Calculations on layered perovskite Nb$_2$Sr$_2$O$_7$ (Cmc2$_1$) with DFT (PBEsol) yield an average volume per atom of 13.7 Å³/atom. Measurements on it find a volume of 13.58 Å³/atom (diffraction).
Calculations on 87R-SiC (+1.6% biaxial strain parallel to (0001)) with r2SCAN meta-GGA yield an average volume per atom of 10.6 Å³/atom. As measured, unstrained SiC (R3m) has a volume of 10.35 Å³/atom (diffraction).
With SevenNet-l3i5 (machine-learned potential), we obtain for NiCo$_3$Fe$_3$ (I4mm) (remark: doubtful: it relaxed to a cell whose proportions differ from the given one's by over 8%) an average volume per atom of 11.4 Å³/atom.
With rVV10, we obtain for C28F14S2 (P-1) an average volume per atom of 12.0 Å³/atom.
Calculations on ZrICl (P-1) with HSE06+D3 yield an average volume per atom of 27.8 Å³/atom.
Calculations on NbPbF$_6$ (Fm-3m) with r2SCAN meta-GGA yield an average volume per atom of 21.8 Å³/atom.
Calculations on Pt$_3$Mo (Pm-3m) (+0.75% biaxial strain parallel to (001)) with r2SCAN meta-GGA yield an average volume per atom of 15.6 Å³/atom.
With SevenNet-l3i5+D3(BJ) (machine-learned potential), we obtain for InLaRb$_2$O$_4$ (P2/m) an average volume per atom of 17.6 Å³/atom.
Calculations on Ni$_3$Pd$_3$Fe$_2$ (Pmmm) (-1% biaxial strain parallel to (001)) with r²SCAN+rVV10 yield an average volume per atom of 12.4 Å³/atom.
With DFT (PBEsol), we obtain for Zn$_4$HgS$_2$Te$_3$ (R3m) (+1% biaxial strain parallel to (0001)) an average volume per atom of 25.9 Å³/atom.
With r2SCAN meta-GGA, we obtain for ScLaO$_3$ (R-3c) an average volume per atom of 13.3 Å³/atom. Measurements on ScLaO3 (Pnma) find a volume of 13.31 Å³/atom (diffraction).
Calculations on Al (Pm-3n) with r2SCAN meta-GGA yield an average volume per atom of 16.3 Å³/atom. Experimentally, Al (Fm-3m) has a volume of 16.41 Å³/atom (diffraction).
Calculations on C8H18N2S4 (C2/m) with r²SCAN+D3(BJ) yield an average volume per atom of 10.7 Å³/atom.
With r2SCAN meta-GGA, we obtain for Sn$_6$Si$_3$C (I-4m2) an average volume per atom of 26.1 Å³/atom.
Calculations on C$_{10}$H$_5$F$_5$Fe (P2$_1$/m) (at 1 gigapascals) with HSE06+D3 yield an average volume per atom of 10.1 Å³/atom. When C10H5F5Fe (P21/m) at ambient pressure is measured, the volume is 10.81 Å³/atom (100 K, diffraction).
Calculations on YBaSe$_2$Cl (P4/mmm) with PET-MAD-S 1.6+D3(BJ) (machine-learned potential) yield an average volume per atom of 31.1 Å³/atom.
With DFT (PBEsol), we obtain for B5AlN4P2 (R3) an average volume per atom of 8.8 Å³/atom.
Calculations on Ti$_4$Si$_3$Ge (P2/m) (uniaxially strained by +1.5% along [100]) with DFT (PBEsol) yield an average volume per atom of 14.7 Å³/atom.
With r²SCAN+rVV10, we obtain for NiAu$_5$As (P4/mmm) an average volume per atom of 17.4 Å³/atom.
With DFT (PBEsol), we obtain for NaSbS$_2$ (C2/m) (-1.5% biaxial strain parallel to (001)) an average volume per atom of 21.9 Å³/atom. When unstrained NaSbS2 (P-1) is measured, the volume is 23.95 Å³/atom (diffraction).
With SevenNet-0+D3(BJ) (machine-learned potential), we obtain for C$_4$H$_6$I$_2$N$_2$Zn (Cmcm) (at 1 gigapascals) an average volume per atom of 14.5 Å³/atom. In the lab, C4H6I2N2Zn (Cmcm) at ambient pressure shows a volume of 17.37 Å³/atom (220 K, diffraction).
With vdW-DF-cx, we obtain for Zn$_2$AgTi (Fm-3m) an average volume per atom of 14.9 Å³/atom.
With DFT-LDA, we obtain for V$_4$N (Pm-3m) (+0.5% biaxial strain parallel to (110)) an average volume per atom of 11.4 Å³/atom.
With PBEsol+D3(BJ), we obtain for GaBP$_2$ (P-4m2) an average volume per atom of 15.4 Å³/atom.
With DFT (PBEsol), we obtain for Sn4Si3Ge (P3m1) (-0.75% biaxial strain in the (0001) plane) an average volume per atom of 26.8 Å³/atom.
Calculations on Mo$_5$Ti$_3$ (P4/mmm) with LDA+SOC yield an average volume per atom of 14.9 Å³/atom.
With HSE06 hybrid DFT, we obtain for TaAs (I41md) (-1% uniaxial strain along [100]) an average volume per atom of 17.1 Å³/atom.
Calculations on Al7P6Sb (Cm) with GFN1-xTB (tight binding) yield an average volume per atom of 21.8 Å³/atom.
With BEEF-vdW, we obtain for MgZn3Se2Te2 (Cmmm) an average volume per atom of 23.2 Å³/atom.
Calculations on Pt$_6$CoFe$_5$ (Immm) with EAM (force field) yield an average volume per atom of 12.8 Å³/atom.
With r2SCAN meta-GGA, we obtain for ZnCd$_4$Se$_5$ (I-4) an average volume per atom of 27.5 Å³/atom.
Calculations on orthorhombic tridymite (SiO$_2$) (C222$_1$) (+1.6% biaxial strain parallel to (010)) with TM yield an average volume per atom of 14.6 Å³/atom. Measurements on unstrained SiO2 (C2221) find a volume of 15.08 Å³/atom (diffraction).